{"formula": "Cr3Si-type Mo3Si", "xc": "LDA", "shear modulus (isotropic average) [GPa]": 141, "isotropic Young's modulus [GPa]": 363, "Poisson's ratio (polycrystalline average)": 0.284, "elastic stiffness coefficient c11 [GPa]": 520, "elastic stiffness coefficient c12 [GPa]": 160, "elastic stiffness coefficient c13 [GPa]": 160, "expt.": "Young's modulus 295 GPa (A15), C11 505 GPa (single crystal, nanoindentation)"}
{"formula": "rock-salt HfN", "sg": "Fm-3m", "xc": "r²SCAN", "shear modulus (isotropic average) [GPa]": 167, "isotropic Young's modulus [GPa]": 422, "Poisson's ratio (polycrystalline average)": 0.259, "elastic stiffness coefficient c11 [GPa]": 628, "elastic stiffness coefficient c12 [GPa]": 124, "elastic stiffness coefficient c13 [GPa]": 124, "expt.": "shear modulus 202 GPa (cubic), Young's modulus 420 GPa (ceramic, 298 K, 5% porosity), Poisson's ratio 0.25 (cubic), C11 679 GPa (rock salt), C12 119 GPa (rock salt)"}
{"formula": "beta′-CuZn", "xc": "r²SCAN+rVV10", "speed of sound for longitudinal waves [km/s]": 4.77, "shear-wave speed [km/s]": 2.20, "T_D [K]": 287, "expt.": "Debye temperature 291 K (calorimetric, specific heat below 4.2 K)"}
{"formula": "B2 ZrCo", "sg": "Pm-3m", "xc": "GGA-PBEsol", "a [Å]": 3.140, "expt.": "a = 3.197 Å (B2)"}
{"formula": "β-FeB", "sg": "Pnma", "xc": "r²SCANh", "volume per atom [Å^3/atom]": 8.4, "expt.": "volume 8.23 Å³/atom (300 K, diffraction)"}
{"formula": "ottemannite Sn2S3", "xc": "r²SCAN", "volume per atom [Å^3/atom]": 24.9, "expt.": "volume 23.34 Å³/atom (diffraction)"}
{"formula": "spinel Sn3N4", "sg": "Fd-3m", "xc": "revPBE", "shear modulus (isotropic average) [GPa]": 91.3, "isotropic Young's modulus [GPa]": 228, "Poisson's ratio (polycrystalline average)": 0.249, "elastic stiffness coefficient c11 [GPa]": 231, "elastic stiffness coefficient c12 [GPa]": 111, "elastic stiffness coefficient c13 [GPa]": 111, "expt.": "shear modulus 64 GPa (γ, spinel, nanoindentation)"}
{"formula": "Mn2SiO4 olivine", "xc": "optB88-vdW", "shear modulus (isotropic average) [GPa]": 43.4, "isotropic Young's modulus [GPa]": 116, "Poisson's ratio (polycrystalline average)": 0.341, "elastic stiffness coefficient c11 [GPa]": 151, "elastic stiffness coefficient c12 [GPa]": 88.6, "elastic stiffness coefficient c13 [GPa]": 81.6, "expt.": "shear modulus 54.5 GPa (300 K, isotropic average), Poisson's ratio 0.314 (olivine, single crystal, 298 K, Hill average of single-crystal constants, resonance)"}
{"formula": "CaZnOS", "sg": "P63mc", "xc": "B3LYP", "formation energy per atom [eV atom⁻¹]": -2.12}
{"formula": "Eu3Fe5O12", "sg": "Ia-3d", "xc": "r²SCAN+D3", "total magnetic moment per atom [Bohr magnetons per atom]": 0.65, "expt.": "saturation moment per atom 0.139 μB (garnet, 0 K)"}
{"formula": "CaGeO3 perovskite", "sg": "Pnma", "xc": "HSE", "volume per atom [Å^3/atom]": 10.3, "expt.": "volume 10.32 Å³/atom (diffraction)"}
{"formula": "SmScO3", "sg": "Pnma", "xc": "revPBE+D3", "volume per atom [Å^3/atom]": 12.7, "expt.": "volume 12.70 Å³/atom (diffraction)"}
{"formula": "L21 Rh2MnGe", "xc": "r²SCAN", "volume per atom [Å^3/atom]": 13.8}
{"formula": "AlOCl", "sg": "Pmmn", "xc": "vdW-DF3-opt2", "calculated bandgap [eV]": 5.64}
{"formula": "alpha-Mg3Bi2", "xc": "r²SCAN0", "K_0 [GPa]": 44, "expt.": "bulk modulus 37 GPa (trigonal CaAl2Si2-type, 300 K, equation of state fit to powder XRD)"}
{"formula": "TiOCl", "sg": "Pmmn", "xc": "BLYP", "remark": "it relaxed far from the starting structure", "volume per atom [Å^3/atom]": 30.3, "expt.": "volume 17.14 Å³/atom (diffraction)"}
{"formula": "chalcopyrite CuGaTe2", "sg": "I-42d", "xc": "B3LYP", "shear modulus (isotropic average) [GPa]": 25.7, "isotropic Young's modulus [GPa]": 64.5, "Poisson's ratio (polycrystalline average)": 0.253, "elastic stiffness coefficient c11 [GPa]": 65.9, "elastic stiffness coefficient c12 [GPa]": 31.5, "elastic stiffness coefficient c13 [GPa]": 32.4, "expt.": "Young's modulus 60.4 GPa (chalcopyrite, ultrasound)"}
{"formula": "galena (PbS)", "sg": "Fm-3m", "xc": "r²SCAN", "calculated E_g (direct) [eV]": 0.69, "expt.": "smallest direct gap 0.41 eV (rocksalt, 300 K, direct)"}
{"formula": "CsYTe3O8", "sg": "R-3", "case": "r2SCAN-optimized structure", "xc": "G0W0 from HSE06", "calculated bandgap [eV]": 5.69}
{"formula": "foordite SnNb2O6", "case": "r2SCAN-optimized structure", "xc": "G0W0 from HSE06", "calculated bandgap [eV]": 3.30, "expt.": "optical gap 2.33 eV (roughly, with about 2.45 eV in most powders from a flux, at an unstated temperature, by diffuse reflectance)"}
{"formula": "2H-WSe2", "sg": "P63/mmc", "xc": "vdW-DF-cx", "a [Å]": 3.281, "length of lattice vector c [Å]": 12.992, "expt.": "a = 3.28 Å"}
{"formula": "Cs2CuCl4", "sg": "Pnma", "xc": "BEEF-vdW", "a [Å]": 10.108, "unit-cell edge length b [Å]": 7.875, "length of lattice vector c [Å]": 12.733, "expt.": "a = 9.76, b = 7.609, c = 12.397 Å (diffraction, on the paper's own axes)"}
{"formula": "MnSiO3", "sg": "P21/c", "xc": "RPBE", "volume per atom [Å^3/atom]": 15.5, "expt.": "volume 11.39 Å³/atom (diffraction)"}
{"formula": "Na2Ga2GeS6", "sg": "Fdd2", "xc": "GGA-PBE", "volume per atom [Å^3/atom]": 24.6, "expt.": "volume 23.31 Å³/atom (293 K, diffraction)"}